Simulation summary

Lu3Fe4Ge4 (Immm, No. 71) by r²SCAN → density 9.31 g cm⁻³, formation energy with respect to competing phases 21 meV/atom, energy of cohesion 4.78 eV per atom, D(E_F) 0.57 per eV per atom
Zn3Te2Se (Cc), neutral Zn vacancy by r²SCAN → vacancy-induced change in total magnetic moment 0.00 μB
Na3Sr3GaSb4 (P63mc, No. 186) by HSE06 → computed E_g 0.8 eV
NdMgNi4H4 (110) (Pmn21, No. 31) by r²SCAN → surface energy γ 1.1 J m⁻²
ilmenite-type MgSnO3 (R-3, No. 148) by a search for surface states (r2SCAN) → semilocal-DFT surface bandgap 3.60 eV
Be8Al8RuSi7N24 (P1, No. 1) by r²SCAN → net magnetization 0.0 Bohr magnetons per atom
ordered ZnTe0.5Se0.5 (I-42d, No. 122) by the study of doping limits (r2SCAN, against HSE06's band edges) → depth of the n-type pinning level below the bottom of the conduction band 0.09 eV, E_F − E_V at the p-type doping limit -0.44 eV
2H-TaSe2 by optB86b-vdW → average volume per atom 22 Å3/atom; vs experimental value: volume 21.58 Å³/atom (diffraction)
Na5Au4Zn4 (I4/m) by r²SCAN → shear modulus G 10 GPa, Young's modulus 28 GPa
Bi3AuSe2 (P-3m1, No. 164), V_Se^0, in the selenium-rich limit by r²SCAN → defect formation energy 1.1 eV
Bi2W3O10(TeO3)2 (C2/c, No. 15) by G₀W₀@r2SCAN (with r2SCAN's spin-orbit coupling added) → computed direct QP gap (G₀W₀+SOC) 4.48 eV, computed offset of the smallest direct gap above the band gap in G0W0 with SOC 0.09 eV
Cd2TeS (Cm) by r2SCAN+rVV10 → density 5.42 g cm⁻³, formation energy with respect to competing phases 27 meV/atom, energy of cohesion 2.67 eV per atom
FeIr3O8 (Immm) by r²SCAN → compression modulus 258 GPa
Ta8Os (110) (I4/mmm, No. 139) by r²SCAN (remark: on the Ta2Os side of (110), with the saddle 0.25 eV below the gas) → r2SCAN E_act for surface dissociation of H2 (gas-phase initial state) 0 eV
Co2AsTe2 (0001) (P63/mmc, No. 194), nonmagnetic calculation by PBEsol → surface energy γ 0.1 J m⁻²
PbSb2O6-type SrSb2O6 (P-31m, No. 162) by r²SCAN → E_form -2.1 eV per atom
Tb2RuGe2 (C2/m, No. 12) by r²SCAN → E_form -0.9 eV per atom
Ag2GeSeS2 (Cmc21) by PBEsol → E_form -0.2 eV per atom
cubic RuSe2 by HSE06 → computed minimum direct band gap 1.41 eV
MgPd2Au (Fm-3m, No. 225) by r²SCAN → E_form -0.5 eV per atom
Ca7SnGe16O40 (C2, No. 5) by r²SCAN → r2SCAN electronic dielectric constant 3.66
Pb2TeO5 (C2/c, No. 15) by HSE06 → computed minimum direct band gap 3.76 eV, computed E_g^SOC 3.31 eV, density 8.63 g cm⁻³, formation energy with respect to competing phases -25 meV/atom; vs experimental value: density 8.806 g/cm³ (ottoite, calculated from X-ray cell)
CuAl5S8 thiospinel by the study of doping limits (r2SCAN, against HSE06's band edges) → depth of the n-type pinning level below the bottom of the conduction band 0.51 eV, E_F − E_V at the p-type doping limit 0.39 eV, larger of the n-type and p-type doping limits 0.51 eV
Mn2ZnN (Cmcm), (001) surface by r²SCAN → r²SCAN adsorption energy E_ads of molecularly adsorbed H2O -0.45 eV
Lu5NiPb3 (P-62m, No. 189) by r2SCAN+rVV10 → computed E_g 0.0 eV
AsN9 (100) (P21/c, No. 14) by r2SCAN+rVV10 → surface energy γ 0.2 J m⁻²
Gd3Pt (Pnma, No. 62) by r²SCAN (remark: the magnetic order is undecided) → net magnetization 6.0 Bohr magnetons per atom
PrRh2Pb (001) (Pmma, No. 51) by RPA, on RPBE's structures → CO adsorption energy (RPA) -0.15 eV
MgSiAsP (102) (I212121, No. 24) by r²SCAN → surface energy γ 0.8 J m⁻²
HfNiAl (P-62m, No. 189) by r²SCAN → E_form -0.7 eV per atom
Ag2CdGeSe3S (Cm, No. 8) by HSE06+D3 → average volume per atom 24 Å3/atom
CoOs2B2 (201) (P4/mbm, No. 127) by r²SCAN → work function φ 5.2 eV